First-principles data

PBE+D3(BJ) run on PbMgCl₂Br₂ (Cm) finished: hole mass (harmonic mean over directions) = 1.066 m_e
rVV10 run on ordered Sn₀.₂Ge₀.₈Se₀.₂Te₀.₈ (Cm) (remark: doubtful: it relaxed to a cell whose proportions differ from the given one's by over 8%) finished: hole mass (harmonic mean over directions) = 0.230 m_e
r2SCAN run on pyrochlore Ti₂La₂O₇ (Fd3̄m) finished: hole mass (harmonic mean over directions) = 0.677 m_e
r2SCAN+rVV10 run on half-Heusler CoTiSb, pressure: 6 GPa finished: hole mass (harmonic mean over directions) = 0.712 m_e [experiment: CoTiSb (half-Heusler C1b, F-43m) at ambient pressure: hole mass = 1.9 m_e (single crystal, heavy holes, ARPES)]
r2SCAN run on ZnHgCdSe₃ (Cm) finished: hole mass (harmonic mean over directions) = 0.149 m_e
PBEsol run on LaNaCs₂Cl₆ (P4/mmm) (remark: doubtful) finished: hole mass (harmonic mean over directions) = 4.733 m_e
PBE run on TiK₂F₆ (P3̄m1), +4.5% shear deformation between [112̄0] and [11̄00] (remark: doubtful) finished: hole mass (harmonic mean over directions) = 5.678 m_e
vdW-DF-cx run on ordered CuIn₀.₇₅Al₀.₂₅O₂ (C2/m), -0.75% (001) biaxial strain (remark: doubtful) finished: hole mass (harmonic mean over directions) = 3.241 m_e